First-principles data

[HSE12s] orthorhombic ordered TiNbSe0.5S0.5 (Imma), [010]–[001] shear strain: +3.38%: calculated Eg = 0.0 eV
[LDA] tetragonal Ni5AgPtFe (P4/mmm): calculated Eg = 0.0 eV
[HSE06] tetragonal ZrBaN2 (P4/nmm): calculated Eg = 2.1 eV [measured: band gap 1.97 eV (polycrystal, optical absorption edge)]
[LDA] rhombohedral BaBiO3 (R-3), +2.25% biaxial strain in the (11-20) plane (remark: doubtful: the cells may differ in a second way, such as a distortion that only some of them made, so their differences needn't come from the stated change): calculated Eg = 0.2 eV
[HSE06] monoclinic SnGa2Al2As2Se (C2): calculated Eg = 1.4 eV
[HISS] orthorhombic RhZnScO4 (Imma), +1.5% equibiaxial strain in (100), other strain components zero: calculated Eg = 3.7 eV
[r2SCAN] orthorhombic Sn2Si4GeC (Cmm2): calculated Eg = 0.0 eV
[evGW@r2SCAN] AlP (P42/mnm), -3% uniaxial strain along [001]: calculated Eg = 2.8 eV [measured: unstrained AlP (phase not stated): band gap 2.45 eV (approximate)]
[HSE06] rhombohedral lead titanium oxide (R3c): calculated Eg = 3.3 eV
[DD-r2SCANH] trigonal Ba2H3Br (P-3m1): calculated Eg = 4.1 eV
[HSE06] c-boron nitride: calculated Eg = 5.8 eV [measured: band gap 6.4 eV (zincblende, 300 K, indirect)]
[LDA] tetragonal B4PAsSb2 (I-42m), +3% (001) biaxial strain: calculated Eg = 0.5 eV
[PBEsol] rhombohedral SnAg2CuAu2 (R3m): calculated Eg = 0.0 eV
[HSE12+SOC] rhombohedral Bi4CdSb4Se (R3m), with the lattice vectors of CdIn4Sb4Se: calculated Eg = 0.0 eV
[r2SCAN+rVV10] trigonal Mn3Mg3Se4Te2 (P3m1) (remark: not the ground state): calculated Eg = 0.7 eV
[HSE06] tetragonal Co5MnSb (P4/mmm): calculated Eg = 0.0 eV